{"compound": "rock-salt InN", "space_group": "Fm-3m", "system": "+1.5% uniaxial strain along [110]", "method": "GFN1-xTB (tight binding)", "V/N [Å³ per atom]": 14.4, "experiment": "unstrained InN (P63mc): volume = 15.39 Å³/atom (diffraction)"}
{"compound": "NaAgFeBr4", "space_group": "#10", "method": "PBEsol", "V/N [Å³ per atom]": 26.5}
{"compound": "CdPSeTe2", "space_group": "#12", "method": "HSE06+D3", "V/N [Å³ per atom]": 29.4}
{"compound": "TiGaN2", "space_group": "#123", "method": "rSCAN", "V/N [Å³ per atom]": 9.6}